[mBJ] SnGeSeTe (R3m), Sb_Te center, 1 in 7: calculated widest gap near the Fermi level = 0.380 eV, calculated gap between filled and empty levels = 0.000 eV
[DFT (r2SCAN)] HfTiO4 (C2/m): calculated widest gap near the Fermi level = 3.587 eV, calculated gap between filled and empty levels = 3.587 eV; vs observed: HfTiO4 (orthorhombic, Pbcn): optical gap 3.42 eV (film, annealed, indirect allowed transition, XPS Hf:Ti 0.38:0.62, optical absorption)
[r2SCAN+rVV10] YSc2N3 (P2/m), O substituting for N (site 4 of 4), 1 in 12: calculated widest gap near the Fermi level = 0.448 eV, calculated gap between filled and empty levels = 0.000 eV
[PBE+D3] Ga2TeSe (P-3m1), Cu_i^0 center, 32-atom cell: calculated widest gap near the Fermi level = 0.266 eV, calculated gap between filled and empty levels = 0.000 eV; vs observed: GaTe0.5Se0.5 (alloy, monoclinic, C2/m): band gap 1.8 eV (nanostructure, photoluminescence)
[DFT (r2SCAN)] Ca3GeO (Imma), V_Ca^0 center (11-fold site), 30-atom cell: calculated widest gap near the Fermi level = 0.323 eV, calculated gap between filled and empty levels = 0.000 eV; vs observed: undoped Ca3GeO (Imma): band gap 0.8 eV (powder, diffuse reflectance)
[SCAN] YAlO3 (R32), Hf_Y center, 1 in 8: calculated widest gap near the Fermi level = 3.915 eV, calculated gap between filled and empty levels = 0.854 eV
[PBE0] Zn2SeS (P3m1), Mg_Zn center (next to 3 S and 1 Se), 1 in 16: calculated widest gap near the Fermi level = 3.355 eV, calculated gap between filled and empty levels = 3.355 eV
[r2SCAN+D3(BJ)-ATM] GaSb, S_Sb center, 1 in 16: calculated widest gap near the Fermi level = 0.243 eV, calculated gap between filled and empty levels = 0.000 eV; vs observed: undoped GaSb (sphalerite, F-43m): band gap 0.68 eV (298 K)
[optB88-vdW] Sb4S3Te3, atomically thin sheet: calculated widest gap near the Fermi level = 0.665 eV, calculated gap between filled and empty levels = 0.665 eV
[DFT (LDA)] GeBiScTe4, V_Sc^0 center in a sheet, 28-atom cell (remark: doubtful: the cell, or its vacuum, may be too small for this result): calculated widest gap near the Fermi level = 0.718 eV, calculated gap between filled and empty levels = 0.000 eV
[DFT (r2SCAN)] Cs2Na2TeS (P4mm): calculated widest gap near the Fermi level = 2.591 eV, calculated gap between filled and empty levels = 2.591 eV
[DFT (r2SCAN)] BaAg2TiS4 (I222), V_Ba^0 center, 32-atom cell: calculated widest gap near the Fermi level = 0.728 eV, calculated gap between filled and empty levels = 0.000 eV
[r2SCAN+rVV10] SnGe4SeTe4 (Cm), I_Te center (site 4 of 4), 1 in 12: calculated widest gap near the Fermi level = 0.457 eV, calculated gap between filled and empty levels = 0.000 eV
[DFT-PBEsol] MgZn3O4 (Pm-3m), N_O center (next to 2 Mg and 4 Zn), 1 in 16: calculated widest gap near the Fermi level = 0.997 eV, calculated gap between filled and empty levels = 0.000 eV; vs observed: MgZn3O4 (alloy, P63mc): band gap 3.83 eV (film, optical absorption)
[HSE03] ferroelectric LiTaO3 (R3c), Li_Ta^0 center, 40-atom cell: calculated widest gap near the Fermi level = 1.946 eV, calculated gap between filled and empty levels = 0.000 eV, net spin moment of the cell = 4 μB, largest spin moment on one atom = 0.808 μB; vs observed: undoped LiTaO3 (R3c): band gap 4.7 eV
[HSE06@PBE] GaInO3 (R32): calculated widest gap near the Fermi level = 3.231 eV, calculated gap between filled and empty levels = 3.231 eV; vs observed: GaInO3 (β-Ga2O3 type, C2/m): band gap 3.3 eV (approximate)
[PBEsol0] ScAlN2 (P3m1): calculated widest gap near the Fermi level = 5.348 eV, calculated gap between filled and empty levels = 5.348 eV
[DFT-PBEsol] zinc-blende GeC (F-43m): calculated widest gap near the Fermi level = 1.529 eV, calculated gap between filled and empty levels = 1.529 eV
[HSE06@PBE] BiSbTe3, atomically thin sheet: calculated widest gap near the Fermi level = 1.237 eV, calculated gap between filled and empty levels = 1.237 eV
[DFT (LDA)] MgTiN2 (Pnma), vanadium on the Ti site, 12.5% V (remark: doubtful: the moment doesn't fit the electron count, so bands are partly filled on this k-mesh): calculated widest gap near the Fermi level = 0.314 eV, calculated gap between filled and empty levels = 0.000 eV
[hybrid DFT (HSE06)] MgZn2O3 (Imm2): calculated widest gap near the Fermi level = 3.059 eV, calculated gap between filled and empty levels = 3.059 eV; vs observed: MgZn2O3 (alloy, P63mc): band gap 3.99 eV (film, optical transmission)
[DFT-PBE] Y2Sc2InN5 (R3m), Ti_Y center (site 2 of 2), 12.5% Ti: calculated widest gap near the Fermi level = 0.580 eV, calculated gap between filled and empty levels = 0.000 eV
[HSE06@PBE] GeC7 (P-43m), Sn_Ge center, 1 in 8: calculated widest gap near the Fermi level = 3.330 eV, calculated gap between filled and empty levels = 3.330 eV
[DFT (r2SCAN)] Li2NbBiO6 (R-3), Sn_Bi center, 14.3% Sn: calculated widest gap near the Fermi level = 2.046 eV, calculated gap between filled and empty levels = 0.000 eV
[DFT-PBEsol] HfZrSi2O8 (I-4m2), V_Si^0 center (site 1 of 2), 36-atom cell: calculated widest gap near the Fermi level = 3.610 eV, calculated gap between filled and empty levels = 0.000 eV
[DFT-PBE] SnSi5C6 (P3m1), neutral Si vacancy (site 3 of 5), 36-atom cell: calculated widest gap near the Fermi level = 0.758 eV, calculated gap between filled and empty levels = 0.000 eV
[hybrid DFT (HSE06)] InAlSeTe (P3m1): calculated widest gap near the Fermi level = 1.087 eV, calculated gap between filled and empty levels = 1.087 eV
[DFT-PBEsol] SrHfO3 (Imma): calculated widest gap near the Fermi level = 4.084 eV, calculated gap between filled and empty levels = 4.084 eV; vs observed: SrHfO3 (cubic perovskite, Pm-3m): band gap 6.1 eV
[PBE+D3(BJ)] Mg2Cd3Te5 (Cm): calculated widest gap near the Fermi level = 1.076 eV, calculated gap between filled and empty levels = 1.076 eV; vs observed: Cd0.6Mg0.4Te (alloy, F-43m): band gap 2.35 eV (film, 5 K)
[DFT (r2SCAN)] Cs2PdCl4 (P4/mmm), V_Cl^0 center, 28-atom cell: calculated widest gap near the Fermi level = 1.734 eV, calculated gap between filled and empty levels = 1.000 eV
[DFT (LDA)] TaNbO5 (Pm), neutral Ta interstitial, 28-atom cell (remark: doubtful: the moment doesn't fit the electron count, so bands are partly filled on this k-mesh): calculated widest gap near the Fermi level = 2.073 eV, calculated gap between filled and empty levels = 0.000 eV
[HSE03] AlSc4N5 (R-3m), neutral O interstitial, 40-atom cell: calculated widest gap near the Fermi level = 0.946 eV, calculated gap between filled and empty levels = 0.946 eV